Computed values

formula & symmetry & case & theory & remark & result & measured \\
\hline
monoclinic Au2CoSc8 & #12 & - & r2SCAN & - & Au quadrupolar coupling constant C_Q (absolute value) 269 MHz; highest ν_NQR(Au) 140 MHz & - \\
amorphous Sb48In20Se32 & - & - & r2SCAN with HSE06's shift & a learned potential made the glass; this method failed a lab check: Tauc gap, between like materials & calculated Tauc band gap 0.288 eV & - \\
α-FeP4 & #14 & - & r2SCAN & - & conduction-band polaron mass 0.72 m_e & - \\
cubic ceria(111)/hexagonal zinc sulfide (0001)A [4H polytype] heterojunction & - & - & r2SCAN+rVV10 with HSE06 band edges & - & hole barrier from the film into the substrate -1.90 eV; electron barrier from the substrate into the film -1.87 eV & - \\
Ga4As3N & P-43m & Ga 2p3/2 core level & HSE06 & - & E_B referred to the Fermi level 1113.73 eV & - \\
Ti8FeRh3 & P4/mmm & - & r2SCAN+SOC & - & orbital contribution to the Fe magnetic moment with spins oriented along the c axis 0.020 μ_B; m_orb(Fe) for M ∥ a 0.019 μ_B & - \\
Sr2MnAsO6 & I4/m & - & r2SCAN+SOC & - & m_orb(Mn) for M ∥ a -0.004 μ_B & - \\
hexagonal Ba4Nb2O9 & #176 & substitutional Mo impurity at the Nb site (MoNb) & HSE06 & - & trap depth E_c − E_t (0/1-) 1.14 eV & - \\
orthorhombic Au2CsSbSe4 & #23 & - & r2SCAN+rVV10 & - & Au-site V_zz -43.8 ×10²¹ V/m²; EFG asymmetry parameter η at the Au site 0.25 & - \\
amorphous Sb22Te65Se13 & - & - & r2SCAN+rVV10 & - & E_form 0.025 eV/atom & - \\
rhombohedral IrRhSr2Zn6 & #166 & - & r2SCAN & - & EFG asymmetry parameter η at the Sr site 0.00 & - \\
cubic Ba2O6PbU & #225 & - & r2SCAN+SOC & The undoped crystal's own electrons and holes change the coefficient by 10 μV/K or more up to 10¹⁹ per cm³ at 600 K and up to 10²⁰ at 900 K, and the second set's often at heavier doping and lower temperature too. Those values, of which some even have their sign reversed, hang on the gap, and on giving electrons and holes the same relaxation time. r2SCAN usually makes a gap too narrow. HSE06 gives these bands a gap of 2.46 eV; The electrons are so heavy that they may hop rather than move in bands, which the calculation assumes & Seebeck coefficient S of the undoped material at 600 K 1011 μV K⁻¹ & - \\
BSF & Amm2 & - & r2SCAN+rVV10 shifted to the HSE06 gap & - & Abbe number 18 & - \\
monoclinic F2O2Se2 & #5 & - & r2SCAN+rVV10 and r2SCAN & - & conduction-band polaron mass 3.9 m_e & - \\
triclinic GeSe3Ti & #2 & - & r2SCAN+rVV10 shifted to the HSE06 gap & - & calculated E_onset − E_g 0.04 eV; E_onset (direct absorption, α = 10/μm) 1.52 eV; linear absorption coefficient (direct transitions, 589 nm) 34 per μm; ideal solar conversion efficiency of a 0.5 micron thick PV cell without phonon-assisted absorption 31.4 % & - \\
BaSr7Ca4 & Cm & - & r2SCAN & - & nearest-neighbour Ca–Ca distance 3.98 Å; nearest-neighbour Ba–Ba distance 4.04 Å & - \\
tetragonal AgBi4F13 & #82 & substitutional Zr impurity at the Bi site (ZrBi), optimal growth conditions for forming the defect & r2SCAN with HSE06 band edges & - & E_f(q = +1, E_F = E_VBM) -1.67 eV & - \\
β-AgI & - & at the r2SCAN+rVV10 geometry & an optimally tuned hybrid with spin-orbit coupling & - & calculated electronic band gap 3.09 eV & band gap = 2.8 eV \\
a-Fe–W–B (75 at.% Fe, 7 at.% W and 18 at.% B) & - & - & r2SCAN & a learned potential made the glass & Young's modulus 168.572 GPa & - \\
cubic Ir2NiS4 & #227 & - & r2SCAN & - & Ir-site V_zz -7.91 ×10²¹ V/m²; EFG asymmetry parameter η at the Ir site 0.13 & - \\
CoPd2 & Pnma & - & r2SCAN+SOC & - & MAE per unit volume 0.17 MJ/m³; E_MCA 0.045 meV per magnetic atom; μ₀H_a 0.56 T; dimensionless magnetic hardness (κ) 0.60; upper bound on (BH)_max 120 kJ/m³ & - \\
orthorhombic La6N4Te & #63 & - & r2SCAN & - & EFG asymmetry parameter η at the Te site 0.14 & - \\
monoclinic GeIrSiY2 & #12 & 193Ir Mössbauer spectroscopy & r2SCAN & - & Ir Mössbauer ΔE_Q 2.11 mm/s; Ir-site V_zz 13.4 ×10²¹ V/m²; EFG asymmetry parameter η at the Ir site 0.34 & - \\
Ca3Al3NbSi2O14 & P321 & Ti on Nb's site, in the growth that favours it most & r2SCAN with HSE06 band edges & further charges may be stable & E_f(q = 0, E_F = E_VBM) 1.39 eV; E_f(q = -1, E_F = E_VBM) 3.07 eV & - \\
cubic Al2FeS4 & #227 & - & r2SCAN & - & calculated minimum direct energy gap 0.64 eV & - \\
magnetoplumbite-type Ga12O19Sr & - & electrons in the conduction band & HSE06 & - & maximum power factor divided by relaxation time at 600 K 6.2 ×10¹⁰ W/(m K² s); maximum power factor divided by relaxation time at 900 K 11 ×10¹⁰ W/(m K² s) & - \\
orthorhombic barium germanate (001)/tetragonal bismuth oxytelluride (112) heterojunction & - & - & r2SCAN+rVV10 with HSE06 band edges & - & electron barrier from the substrate into the film 1.95 eV & - \\
monoclinic GeO4Ti & #14 & substitutional Nb impurity at the Ti site (NbTi), optimal growth conditions for forming the defect & r2SCAN with HSE06 band edges & further charges may be stable & E_f(q = +1, E_F = E_VBM) -2.35 eV; E_f(q = 0, E_F = E_VBM) 0.53 eV; E_f(q = -1, E_F = E_VBM) 4.69 eV & - \\
P-4m2 AlInP2(001) [zincblende (100)] on I-42d ZnGeAs2(100), fit 3 & - & - & r2SCAN+rVV10 with dielectric-dependent hybrid r2SCAN band edges & not checked against measurements & hole barrier from the film into the substrate -0.82 eV; electron barrier from the substrate into the film 0.57 eV & - \\
monoclinic Au5FePd4 & #12 & - & r2SCAN+SOC & - & MAE per unit volume 0.73 MJ/m³; E_MCA 0.73 meV per magnetic atom; μ₀H_a 6.3 T; dimensionless magnetic hardness (κ) 3.30; upper bound on (BH)_max 17 kJ/m³ & - \\
tetragonal LaSrZn & #107 & - & r2SCAN & - & La–Zn nearest-neighbor distance 3.16 Å; Sr–Zn nearest-neighbor distance 3.38 Å & - \\
Pnma PbBr2(001) on R-3m RbLaO2(10-14) & - & - & r2SCAN+rVV10 with HSE06 band edges & this method missed its lab check & electron barrier from the substrate into the film -1.89 eV & - \\